PBE+D3 predicts that an atomically thin sheet of BiSbTe3 (biaxially strained in plane by +1.5%) has an ionization potential of 4.49 eV.
DFT (PBE) gives Na2PtH4 (I4/mmm) a mh* (harmonic average over directions) of 2.464 m0.
PBE+D3(BJ) gives ZnSnO2 (P4mm, tetragonal) a lowest ω_opt(Γ) (< 0 if imaginary) of 144.5 1/cm, an orientationally averaged electronic relative permittivity εr,∞ of 6.177 and a directionally averaged long-wavelength refractive index of 2.485.
DFT (PBE) predicts that K2ZnZrO4 (F-43m, cubic) has a theoretical band gap of 1.83 eV.
DFT (PBE) gives V3Cr3B8 (Pmm2) a formation energy from the elements of -0.67 eV/atom.
PET-OMat-S (machine-learned potential) predicts that K6S2HCl (C2) has a lowest ω_opt(Γ) (< 0 if imaginary) of -56.65 1/cm.
r2SCAN meta-GGA gives Cu2CoSnS4 (I-42m) a magnetization M of 0.37 μ_B/atom.
r2SCAN meta-GGA predicts that Pt4Si3Ge (Pm, monoclinic) (-1.5% (001) biaxial strain) has an electronic density of states near the Fermi level (within about 0.2 eV) of 0.220 states/eV per atom, a total energy per atom referenced to zero strain of 6.192 meV atom⁻¹ and a mean in-plane stress (negative in compression) of -4.316 GPa.
DFT (PBE) gives an atomically thin sheet of AuHO2 (uniaxial strain εxx = -1.5%, x ∥ shortest lattice vector) (remark: doubtful) an a of 3.035 angstrom.
r2SCAN+D4 predicts that InGaSb2 (P3m1, trigonal) (remark: without LO-TO splitting) has a highest Γ-point phonon frequency of 210 1/cm.
r2SCAN meta-GGA gives Ba2MnOF6 (Cc, monoclinic) a largest local spin magnetic moment μ_spin of 2.810 μ_B.
r2SCAN meta-GGA predicts that Ag2PtH4 (I4/mmm, tetragonal) (remark: doubtful: it includes the strain energy of another functional's geometry) has a formation energy from the elements of 0.10 eV/atom.
DFT (PBE) gives B3 AlP (remark: without LO-TO splitting) a highest Γ-point phonon frequency of 426 1/cm. When it is measured, the zone-centre TO phonon is 439 cm⁻¹ (sphalerite, 298 K).
r2SCAN meta-GGA gives B2 HfCo (Pm-3m) a cell volume per atom of 15.8 Å³/atom. As measured, it has a volume of 15.84 Å³/atom (diffraction).
DFT (PBEsol) gives L12 Pd3Au (+1% (110) biaxial strain) a cell volume per atom of 15.3 Å³/atom.
DFT (PBEsol) gives Pb3Se2Te (P-3m1, trigonal) (remark: without LO-TO splitting) a highest Γ-point phonon frequency of 142 1/cm.
MACE-MPA-0 (machine-learned potential) gives L10 FePd (P4/mmm, tetragonal) (remark: without LO-TO splitting) a highest Γ-point phonon frequency of 208 1/cm.
r2SCAN meta-GGA gives Pb3CdS4 (Pmmm, orthorhombic) (+2% (001) biaxial strain) a cell volume per atom of 25.7 Å³/atom.
r2SCAN+D3(BJ) predicts that GeSi3C6 (Cm, monoclinic) (-1.2% (010) biaxial strain) has an electronic density of states near the Fermi level (within about 0.2 eV) of 0.062 states/eV per atom.
DFT (PBEsol) gives PbH2 (Pnma, orthorhombic) a density of 7.383 g/cm³, an average nearest-neighbor distance of 1.985 angstrom, an a of 5.224 angstrom, a unit-cell parameter b of 4.138 angstrom, a cell length c of 8.708 angstrom and a Pb-site bond length averaged over the 9 nearest neighbours of 2.730 angstrom.
r2SCAN meta-GGA predicts that AuSbSe2 (P3m1) has a cell volume per atom of 29.6 Å³/atom.
r2SCAN meta-GGA predicts that PtPb4 (Ccce, orthorhombic) has a cell volume per atom of 27.9 Å³/atom. Measurements on PtPb4 (P4/nbm) find a volume of 26.55 Å³/atom (diffraction).
DFT (PBEsol) gives TiNbCo6 (P4/mmm, tetragonal) (+0.75% (001) biaxial strain) a cell volume per atom of 11.3 Å³/atom.
DFT (PBEsol) gives RuCo2Pd2Si10 (I4mm) (at 12 GPa) an a of 3.710 angstrom, a cell length c of 29.02 angstrom, a density of 5.925 g/cm³, an average nearest-neighbor distance of 2.320 angstrom and a Pd-site bond length averaged over the 8 nearest neighbours of 2.436 angstrom.